Simulation summary

orthorhombic NbMo3B4 (Amm2, no. 38)
functional: r²SCAN
ΔE_f: -0.60 eV/atom

LaMn10Si2 (C2)
functional: r²SCAN
ΔE_f: -0.15 eV/atom

hexagonal CeGa2 (P6/mmm, no. 191)
functional: r²SCAN
ΔE_f: -0.72 eV/atom
expt.: formation enthalpy -213.3 kJ/mol (high-temperature direct synthesis calorimetry)

PdPt5Se12 (C2/m)
functional: r2SCAN+rVV10
ΔE_f: -0.42 eV/atom

RbCuVCl6 (C2)
functional: r2SCAN+U+rVV10
ΔE_f: -1.41 eV/atom

K2Ni2ZrS4 (P-1)
functional: r²SCAN
ΔE_f: -1.26 eV/atom

monoclinic CsAgBe2F6 (C2/c, no. 15)
functional: r²SCAN
ΔE_f: -2.96 eV/atom

TaCoPd (Cmcm)
functional: r²SCAN
ΔE_f: -0.29 eV/atom